First-principles data

NbVN2 (space group Imm2), +1.2% uniaxial strain along [001] by PBEsol (remark: doubtful) => resistivity at 300 K 29 μΩ cm
VCrPt4 (space group Pmmm) by PBEsol => net moment 0.1 μB per atom
Zr4N2TeSe (space group P-6m2) by PBEsol => volume 16 Å³ per atom
Al4Se4BrClI2 (space group P1), on the lattice of Al4Te4BrClI2 by HSE06+D3(BJ) => lowest optical phonon at the zone centre (negative if imaginary) 25.24 cm⁻¹
AgCuHgGeSe4 (space group I-4), -1% biaxial strain in the (100) plane by r2SCAN (remark: without LO-TO splitting) => top optical phonon 261 cm⁻¹
NaLiRb2S2 (space group C2) by LDA => volume 27 Å³ per atom
InAl6P7 (space group R3m) by r2SCAN => transverse speed of sound in a polycrystal 4.188 km/s, elastic Debye temperature 500.7 K
C40 CrSi2 (space group P6222), -1.5% biaxial strain in the (0001) plane by r2SCAN (remark: without LO-TO splitting) => top optical phonon 505 cm⁻¹ [measured: CrSi2 (P6222): highest zone-centre phonon = 456 cm⁻¹ (the highest Raman-active mode, at 295 K, by Raman spectroscopy, on a single crystal)]
Ti6Ga2N (space group I4/mmm) by PBEsol (remark: without LO-TO splitting) => top optical phonon 595 cm⁻¹
CuAl3P2S2 (space group P-4m2) by PBEsol => volume 19 Å³ per atom
Cu3Au-type ZrPt3 by PBEsol => lowest optical phonon at the zone centre (negative if imaginary) 118.1 cm⁻¹
BaCu2BP (space group I4mm), on the lattice of BaIr2BP by HSE06 => density of states within about 0.2 eV of the Fermi level 0.339 states/eV per atom
rock-salt GaN by LDA => volume 9 Å³ per atom [measured: GaN (P63mc): volume = 11.52 Å³/atom (diffraction)]
TaAu5 (space group P4/mmm) by HSEsol+SOC => calculated band gap 0.0 eV
AsCl2Br (space group P1) by HSE06+D3(BJ) (remark: without LO-TO splitting) => top optical phonon 373 cm⁻¹
ZrTiMo2Si2 (space group P4mm) by HSE06 => calculated band gap 0.0 eV